Calculated properties

| Formula | Space group | System | experimental value | Theory | Result |
|---|---|---|---|---|---|
| BaZnOS | Cmcm | Sr substituting for Ba, 1 in 8 | - | r²SCAN | cell parameter a 3.940 Å; b 12.85 Å; c-axis lattice parameter 6.096 Å; average distance from the dopant site to its 4 nearest neighbors 2.737 Å; relative change in mean atomic volume -1.220 % |
| monoclinic HfTiS2Se2 | Pm | - | - | PBE+D3(BJ) | cell parameter a 5.845 Å; b 3.547 Å; c-axis lattice parameter 6.142 Å; volumetric mass density 5.848 g/cc; average nearest-neighbor distance 2.491 Å; lattice angle β of the conventional cell 90.68 ° |
| NaCl-type SrS | - | - | a = 6.02 Å (298 K) | GGA-PBE | cell parameter a 6.060 Å |
| Ni3Ti-type HfPd3 | - | - | a = 5.595, c = 9.192 Å (DO24) | r²SCAN | cell parameter a 5.620 Å; c-axis lattice parameter 9.228 Å |
| tetragonal SiGeC2 | P-4m2 | substitutional boron impurity at the carbon site (next to 4 Si), 1 out of 16 | - | r²SCAN | cell parameter a 3.161 Å; c-axis lattice parameter 9.023 Å; average distance from the dopant site to its 4 nearest neighbors 1.966 Å; relative change in mean atomic volume 1.475 % |
| trigonal Ga2CO | P3m1 | - | - | GGA-PBEsol | cell parameter a 3.301 Å; c-axis lattice parameter 5.227 Å; volumetric mass density 5.638 g/cc; average nearest-neighbor distance 1.968 Å; shortest interatomic distance 1.937 Å |
| triclinic HfNbTi2O8 | P1 | - | - | GGA-PBEsol | cell parameter a 3.902 Å; b 6.511 Å; c-axis lattice parameter 6.675 Å |
| monoclinic InAl2N3 | P2_1 | substitutional cadmium impurity at the indium site, 1 out of 4 | - | GGA-PBE | cell parameter a 3.226 Å; b 5.282 Å; c-axis lattice parameter 8.811 Å; average distance from the dopant site to its 4 nearest neighbors 2.230 Å; relative change in mean atomic volume 0.309 % |
| hexagonal CaReH9 | P6_3/mmc | - | - | GGA-PBE | cell parameter a 4.893 Å; c-axis lattice parameter 8.873 Å; volumetric mass density 4.250 g/cc; average nearest-neighbor distance 1.768 Å; mean Ca–neighbor distance (18 nearest neighbors) 2.603 Å |
| rhombohedral BiRuO3 | R3c | substitutional germanium impurity at the bismuth site, 1 out of 6 | - | GGA-PBE | cell parameter a 5.729 Å; c-axis lattice parameter 13.03 Å; average distance from the dopant site to its 6 nearest neighbors 2.264 Å; relative change in mean atomic volume -0.037 % |
| B20 AlPt | P213 | - | a = 4.863 Å (FeSi type, powder XRD with LaB6 standard) | r²SCAN | cell parameter a 4.878 Å |
| YBa2Cu3O7 | Pmmm | - | a = 3.813, b = 3.881, c = 11.63 Å (diffraction, on the paper's own axes) | r²SCAN | cell parameter a 3.811 Å; b 3.873 Å; c-axis lattice parameter 11.64 Å |
| orthorhombic TiNbO4 | Cmmm | - | - | LDA | cell parameter a 6.555 Å; b 6.674 Å; c-axis lattice parameter 2.939 Å; volumetric mass density 5.290 g/cc; average nearest-neighbor distance 1.968 Å; shortest interatomic distance 1.958 Å |
| alpha-CdSO4 | - | - | a = 6.558, b = 4.698, c = 4.719 Å (diffraction, on the paper's own axes), density = 4.69 g/cm³ (rhombic) | GGA-PBEsol | cell parameter a 6.519 Å; b 4.736 Å; c-axis lattice parameter 4.768 Å; volumetric mass density 4.703 g/cc; average nearest-neighbor distance 1.612 Å; shortest interatomic distance 1.479 Å |
| hexagonal GeSb4Te7 | - | substitutional lead impurity at the antimony site (site 2 of 2), 1 out of 12 | - | rev-vdW-DF2 | cell parameter a 4.295 Å; average distance from the dopant site to its 6 nearest neighbors 3.209 Å; relative change in mean atomic volume 0.109 % |
| orthorhombic MnNiF4 | Cmmm | - | - | GGA-PBEsol | cell parameter a 6.676 Å; b 6.725 Å; c-axis lattice parameter 3.145 Å |